{"compound": "t-Na3SbS4", "method": "revPBE+D3", "formation energy [eV per atom]": -0.89}
{"compound": "GdB6", "space_group": "Pm-3m", "method": "revPBE+D3", "volume [Å³ per atom]": 9.6, "experiment": "volume = 9.93 Å³/atom (diffraction)"}
{"compound": "rock-salt SrSe", "space_group": "Fm-3m", "method": "HSE06+D3", "volume [Å³ per atom]": 29.2, "experiment": "volume = 30.23 Å³/atom (diffraction)"}
{"compound": "CaWO4", "space_group": "I4_1/a", "method": "vdW-DF2", "isotropic shear modulus [GPa]": 36.2, "isotropic Young's modulus [GPa]": 93.8, "isotropic Poisson's ratio": 0.294, "elastic constant C11 [GPa]": 136, "elastic constant C12 [GPa]": 53.3, "elastic constant C13 [GPa]": 47.5, "experiment": "shear modulus = 37 GPa, Young's modulus = 96 GPa, Poisson's ratio = 0.299 (tetragonal, 293 K, Hill average of measured adiabatic single-crystal elastic constants), C11 = 143 GPa (single crystal, 293 K), C12 = 55.4 GPa (single crystal, 293 K), C13 = 41 GPa (scheelite, single crystal, 298 K)"}